Calculated properties

In5As4Sb [R3m] was studied in LAK, where its computed band gap equals 0.00 eV.
Ag4Ge2S2Te3Se [P1] was studied in PBEsol, where its computed band gap equals 0.00 eV.
Sc2InAlN4 [Pm] was studied in HSE06, where its computed band gap equals 2.98 eV.
Within vdW-DF-cx, La2Zn3 [P-3m1] is found to have a computed band gap of 0.00 eV.
Ag2PbSnCl6 [R3] was studied in r2SCAN+SOC, where its computed band gap equals 2.69 eV.
WRh2Al [I4/mmm] (on the lattice of TaRh2Al) was studied in WC, where its computed band gap equals 0.00 eV.
ScAu3Al2 [P4/mmm] was studied in HSE06, where its computed band gap equals 0.00 eV.
Within HSE06+D3(BJ), TaNbTiSnS8 [P-1] is found to have a computed band gap of 0.00 eV.
Within TPSSh, Ga2Te3 [Cm] is found to have a computed band gap of 0.82 eV. Experimentally, Ga2Te3 (sphalerite type, F-43m) has a band gap of 1.1 eV.
Within HSE06, B2NAs [P-4m2] (at 2.5 GPa) is found to have a computed band gap of 0.89 eV.
HfIrRhNi [Pmmm] was studied in HSE06, where its computed band gap equals 0.00 eV.
Within LDA, C16 Zr2Ni [I4/mcm] is found to have a computed band gap of 0.00 eV. In experiments on it, the band gap is 0 eV (a metal, no gap).